DFT results

Formula  Symmetry  Case  Theory  Volume [Å³ per atom]  measured
Y₂C₃Sb  #12  -  r²SCAN+rVV10  18.0  -
magnesium silicon arsenide (MgSiAs₂)  #156  -  r²SCAN+rVV10  22.3  -
HfCa₄As₄  #8  -  r2SCAN meta-GGA  26.1  -
NiSi₂Se₅F  #1  -  r²SCAN+rVV10  23.8  -
InNbO3  P21/c  no spin  r2SCAN meta-GGA  14.5  -
Fe₂Zn₃SiS₈  #4  -  r2SCAN meta-GGA  20.5  -
W2Mo2Mn  P4/nmm  -  r2SCAN meta-GGA  15.6  -
MnYCaC₂  #62  -  r2SCAN meta-GGA  16.0  -
PdCo₆Mg₄As₆  #229  -  r²SCAN+rVV10  14.1  -
scandium oxybromide (ScOBr)  #166  -  r²SCAN+D4  17.9  ScOBr (Pmmn): volume 20.36 Å³/atom (293 K, diffraction)
Fe₂YB₂  #139  -  DFT (PBEsol)  11.8  -
Fe5In3O12  P-31m  -  r²SCAN+U  11.5  -